Calculated properties

Within DFT (PBEsol), SnZrS2Se2 (Imm2) is found to have a frequency of the lowest Γ-point optical mode (negative values denote imaginary frequencies) of 27.08 cm-1.

WZ InAs was studied in DFT (PBEsol) (remark: without LO-TO splitting), where its highest Γ-point phonon frequency equals 211 cm-1. Experimentally, InAs (P63mc) has a highest zone-centre phonon of 217.2 cm⁻¹ (nanostructure, 78 K, Raman scattering).

the beryllium mercury zinc sulfide BeHgZn2S4 (R3m) (uniaxial strain ε = +1.5% along [1-100]) was studied in DFT (r2SCAN), where its V/N equals 19.8 Å^3/atom.

Within DFT (PBEsol), ZrHfS2Se2 (C2/m) (remark: doubtful: it includes the strain energy of another functional's geometry) is found to have a ΔHf of -1.51 eV atom⁻¹.

Within DFT (r2SCAN), Zn3HgSeS3 (Pmm2) is found to have a ΔHf of -0.76 eV atom⁻¹.

AlRaO6I (P312) was studied in DFT (PBEsol) (remark: without LO-TO splitting), where its highest Γ-point phonon frequency equals 692 cm-1.

the lanthanum scandium sulfide LaSc3S4 (Pm-3m) was studied in hybrid DFT (HSE06), where its V/N equals 19.9 Å^3/atom.

Hf2SnSb3 (P-4m2) was studied in PET-OMat-S (machine-learned potential), where its frequency of the lowest Γ-point optical mode (negative values denote imaginary frequencies) equals 65.92 cm-1.

the cobalt tantalum silicide Co2TaSi3 (P-4m2) was studied in DFT (PBEsol), where its bulk modulus B equals 198 GPa.

Within rVV10, Ti2Zr2Se7S (Cm) (remark: doubtful: the cell and its end members may not have kept one structure) is found to have an energy relative to the composition-weighted average of ZrTiS4 and ZrTiSe4 in their P2/m forms of 1.985 meV atom⁻¹.

Within DFT (r2SCAN), SnC6Si (P3m1) is found to have a ΔHf of 1.01 eV atom⁻¹.

intermetallic Mg2CoAl3 (P63/mmc) was studied in DFT (PBEsol), where its ΔHf equals -0.19 eV atom⁻¹.

Within DFT (PBEsol), NaAlSnO4 (I-4) is found to have a C33 of 49.25 GPa, a C44 of 25.88 GPa, a Poisson's ratio (Voigt–Reuss–Hill average) of 0.291, a longitudinal acoustic velocity (polycrystalline average) of 4.543 km/s, a transverse wave speed cT in a polycrystalline solid of 2.467 km/s and a Debye temperature from elastic wave velocities of 327.9 K.

NbNi2Sn (Fm-3m) was studied in hybrid DFT (HSE06), where its near-Fermi-level density of states (DOS, window half-width ≈ 0.2 eV) equals 0.355 states/eV per atom and its ⟨vF⟩ equals 6.059 10⁵ m/s.

the rubidium potassium copper phosphide RbK2Cu3P2 (R-3m) was studied in OFR2, where its hole eff. mass (directional harmonic avg.) equals 0.769 m_0.

YRuGa5 (P4/mmm) was studied in MACE-MPA-0 (machine-learned potential), where its frequency of the lowest Γ-point optical mode (negative values denote imaginary frequencies) equals 77.41 cm-1.